crystal & space group & case & lab value & method & remark & result \\
\hline
hexagonal ordered GaSe$_{0.5}$S$_{0.5}$ & P-6m2, #187 & -1.6% strain applied along the [1-100] axis & - & PBE+D3(BJ) & - & computed electronic band gap 1.13 eV \\
tetragonal Lu$_{2}$NiS$_{6}$Si & P4/mmm, #123 & - & - & GGA-PBEsol & - & electronic density of states near the Fermi level (within about 0.2 eV) 0.386 states/eV per atom \\
Sr7CaTi8O24 & Pm-3m & - & - & GGA-PBE & - & lattice constant a 7.869 Å; crystal density 4.841 g/cm^3; average nearest-neighbour interatomic distance 2.128 Å \\
monoclinic ordered Ba$_{0.5}$Sr$_{0.5}$TiO$_{3}$ & Pm, #6 & - & - & GGA-PBEsol & - & average electron effective mass 0.64 m_0 \\
tetragonal germania & - & - & band gap = 4.68 eV (rutile) & GW (G0W0@LDA) & - & computed minimum direct band gap 3.688 eV \\
cubic zirconium diselenide & Fm-3m, #225 & - & - & PET-MAD-S 1.6 (machine-learned potential) & - & atomic volume 23.8 Å^3/atom \\
fluorite-type Al2Cu & Fm-3m & - & Al2Cu (I4/mcm): volume = 14.96 Å³/atom (diffraction) & GGA-PBE & - & atomic volume 16.2 Å^3/atom \\
hexagonal boron antimonide & P-6m2, #187 & - & - & TASK & - & computed minimum direct band gap 0.576 eV \\
cubic ordered Ge$_{0.5}$Sn$_{2.5}$N$_{4}$ & F-43m, #216 & +1.5% strain applied along the [001] axis & - & r²SCAN & - & crystal density 7.247 g/cm^3; average nearest-neighbour interatomic distance 2.059 Å; minimum first-shell distance around Ge 1.974 Å; first-shell Ge bond distance (max.) 1.974 Å; ⟨ε$_{⊥}$⟩ -0.451 % \\
InGaPAs & P3m1 & +3% biaxial strain in the (0001) plane & - & PBE0 & - & computed minimum direct band gap 1.034 eV \\
trigonal yttrium gallium aluminum nitride YGaAl$_{2}$N$_{4}$ & P3m1, #156 & -3% strain applied along the [0001] axis & - & GGA-PBE & - & lattice constant a 3.323 Å; cell parameter along the c axis 10.48 Å; crystal density 4.451 g/cm^3; average nearest-neighbour interatomic distance 1.941 Å; minimum first-shell distance around Y 2.118 Å; first-shell Y bond distance (max.) 2.315 Å \\
cubic titania & Fd-3m, #227 & - & TiO2 (anatase, I41/amd): hole mass = 0.8 m_e & GGA-PBEsol & doubtful & directional harmonic mean hole mass ⟨1/m$_{h}$*⟩⁻¹ 1.289 m_0 \\
MnFe2Pt2Pd7 & Pmm2 & - & - & GGA-PBE & - & electronic density of states near the Fermi level (within about 0.4 eV) 0.902 states/eV per atom; near-E$_{F}$ spin polarization -26.10 %; largest single-site spin moment (m$_{max}$) 3.864 μ_B \\
MgZn3O4 & I-42m & - & - & GGA-PBEsol & doubtful & mean high-frequency relative permittivity 4.380; n$_{avg}$ (long-wavelength limit, mean over directions) 2.093 \\
tetragonal Ni-Pt-Pd compound Ni$_{9}$Pt$_{2}$Pd & P4/mmm, #123 & - & - & GGA-PBE & - & lattice constant a 3.651 Å; cell parameter along the c axis 10.95 Å; crystal density 11.66 g/cm^3; average nearest-neighbour interatomic distance 2.579 Å \\
tetragonal barium peroxide & I4/mmm, #139 & - & - & PBE0 & - & computed minimum direct band gap 4.530 eV \\
HfZrS4 & - & sheet & - & LDA & - & IP 6.52 eV \\
Fe3Ag3Se4 & Cm & - & - & PET-OMat-S (machine-learned potential) & - & formation energy from the elements 0.03 eV/atom \\
VZrS4 & - & sheet & - & GGA-PBEsol & - & computed electronic band gap 0.00 eV \\
trigonal scandium yttrium lutetium oxide Sc$_{2}$YLuO$_{6}$ & P3m1, #156 & - & - & GGA-PBEsol & - & average electron effective mass 0.99 m_0 \\
hexagonal lithium sodium copper sulfide LiNa$_{2}$CuS$_{2}$ & P-6m2, #187 & - & - & GGA-PBEsol & - & modulus of rigidity (Hill average) 26.08 GPa; E$_{VRH}$ 65.02 GPa; single-crystal elastic constant C11 117.0 GPa; single-crystal elastic constant C12 46.46 GPa; single-crystal elastic constant C13 19.29 GPa \\
tetragonal ordered Cd$_{0.5}$Zn$_{0.5}$Te & P-4m2, #115 & - & - & GGA-PBEsol & - & lattice constant a 4.415 Å; cell parameter along the c axis 6.302 Å; crystal density 5.854 g/cm^3; average nearest-neighbour interatomic distance 2.678 Å \\
tetragonal ordered Cs$_{0.5}$Rb$_{1.5}$VF$_{6}$ & P-4m2, #115 & - & - & PBE+U & - & formation energy from the elements -3.18 eV/atom \\
CuAsF4 & Cmmm & at 8 GPa & - & GGA-PBEsol & - & largest single-site spin moment (m$_{max}$) 0.148 μ_B \\